DFT results

[DFT-PBEsol] MgZn2O3 (space group Cm), Mg-site La (site 1 of 2), substituted fraction x = 1/6: lattice parameter along the a axis = 11.87 angstrom, lattice constant b = 3.318 angstrom, c = 7.720 angstrom, mean dopant-site bond length (CN = 4) = 2.260 angstrom, volumetric strain based on volume per atom = 4.264 %
[HSE06@PBE] InAl2P2As (space group P3m1): theoretical band-gap energy = 1.4 eV
[SevenNet-0 (machine-learned potential)] brookite TiO2 (space group Pbca): formation energy = -3.1 eV atom⁻¹; vs measured: formation enthalpy = -941.8 kJ/mol (brookite, 298 K)
[DFT-r2SCAN] TiAs (space group P63/mmc), (11-20) surface, 5.4 Å film: workfunction = 4.3 eV
[DFT-r2SCAN] Al4GeO8 (space group C2/m), (001) slab, 22.9 Å thick layer: valence band maximum below the vacuum level = 6.9 eV
[PET-MAD-S 1.6+D3(BJ) (machine-learned potential)] HfZrN2Cl2 (space group R3m): atomic volume = 17 Å³ per atom
[DFT (LDA)] Ag2As2S3TeSe2 (space group Cm) (remark: doubtful: the cell and its end members may not have kept one structure): E_mix (ref. Ag2As2S3Te3 and Ag2As2S3Se3, both Cm) = -0.463 meV/atom
[revPBE+D3(BJ)] CuSnO2 (space group P4mm), freestanding sheet, number of layers: 2: N(E) within ~0.2 eV of EF = 0.316 states/eV per atom
[SevenNet-0 (machine-learned potential)] monoclinic HfO2 (space group P2_1/c): atomic volume = 12 Å³ per atom; vs measured: volume = 11.53 Å³/atom (diffraction)
[DFT-PBEsol] CuAu3 (space group Pm-3m), (111) surface, 9.2 Å film (remark: doubtful): N(E) within ~0.2 eV of EF = 0.302 states/eV per atom
[PET-OMAD-S (machine-learned potential)] C49 TiSi2 (space group Cmcm), (001) slab, 3.5 Å thick layer: E_surf = 1.9 J m⁻²
[DFT (LDA)] α-Fe, (001) slab, 9.9 Å thick layer: N(E) within ~0.2 eV of EF = 1.207 states/eV per atom, spin polarization near the Fermi level = -17.35 %, highest spin moment of any atom = 3.050 Bohr magnetons